Calculated properties

Task: estimate the r²SCAN+rVV10 result for ordered GaTe0.5Se0.5 in R3m.
Answer: magnetic moment 0.00 μB per atom

Q: What does RPBE give for AcMg6Zn4 in P-6m2?
A: The adsorption energy of O by RPBE is -2.31 eV.

Task: estimate the r²SCAN result for a (012) slab of SrPbO3 in P-1.
Answer: surface energy 0.69 J/m²

Q: What does r²SCAN give for Mg2V2O7 in P-1?
A: The theoretical band gap is 3.12 eV.

Task: estimate the r²SCAN+rVV10 result for a (001) slab of LiSn4Se5 in I4/m.
Answer: work function 4.58 eV

Task: estimate the r²SCAN result for a (112) slab of Sc6MnRu5 in Immm.
Answer: surface energy 1.82 J/m²

Q: What does r²SCAN give for AgSbTeO6 in P-31c?
A: The density is 6.06 g/cm³, the energy above competing phases is -23 meV/atom and the cohesive energy is 3.82 eV/atom.

Q: What does r²SCAN+rVV10 give for Ba3V2S8 in R-3m?
A: The magnetic moment is 0.00 μB per atom.

Task: estimate the r²SCAN result for TiVGeC in P-3m1.
Answer: magnetic moment 0.00 μB per atom

Task: estimate the r²SCAN result for Tb2Ag2Zn15 in R-3m (remark: 4f moments left out).
Answer: magnetic moment 0.00 μB per atom

Task: estimate the r²SCAN result for the (10-10) surface of Na6PdPb2 in R-3m.
Answer: surface energy 0.35 J/m²

Q: What does r²SCAN give for interstitial C in Y2Zr2N3 in C2/m?
A: The binding energy of one added C atom is 1.42 eV, the volume that one added C atom takes up is -1.7 Å³ and the change of the cell's net moment with one C atom added is 0.00 μB.

Q: What does r²SCAN+rVV10 give for Pb4SnS5 in I4/mmm?
A: The bulk modulus is 60 GPa.

Task: estimate the r²SCAN+rVV10 result for Ac6IrO12 in R-3.
Answer: theoretical band gap 1.06 eV

Q: What does r²SCAN+rVV10 give for a (100) slab of Rb2CO3 in P21/c?
A: The surface energy is 0.33 J/m².

Q: What does HSE06 give for Bi15Zr16SbO56 in R-3m?
A: The theoretical band gap with spin-orbit coupling is 2.83 eV.

Q: What does r²SCAN+rVV10 give for a (130) slab of Rh3Te2 in Cmcm?
A: The work function is 4.59 eV.

Q: What does HSE06 give for ilmenite-type CaSnO3?
A: The formation energy is -2.30 eV per atom.

Task: estimate the r²SCAN result for interstitial N in Sc4In2O9 in P-3c1.
Answer: binding energy of one added N atom -4.42 eV, volume that one added N atom takes up 6.7 Å³ and change of the cell's net moment with one N atom added 1 μB

Q: What does HSE06 give for CaB2C6 in Fmm2?
A: The magnetic moment is 0.00 μB per atom.

Q: What does r²SCAN give for Mn4N3 in I4/mmm?
A: The shear modulus is 101 GPa and the Young's modulus is 245 GPa.

Task: estimate the r²SCAN result for a (001) slab of Cs3In2Bi2 in Immm.
Answer: adsorption energy of whole H2O in r2SCAN -0.57 eV

Q: What does r²SCANh give for MgCd11Zn4S16 in I-42m?
A: The theoretical band gap with spin-orbit coupling is 2.45 eV, the density is 4.48 g/cm³ and the energy above competing phases is 16 meV/atom.

Task: estimate the DD-r²SCANH with spin-orbit coupling result for Cd2ZnSe3 in Imm2.
Answer: theoretical band gap 1.91 eV
In the lab, Cd2ZnSe3 (alloy, P63mc) shows a band gap of 1.99 eV (295 K, photoluminescence).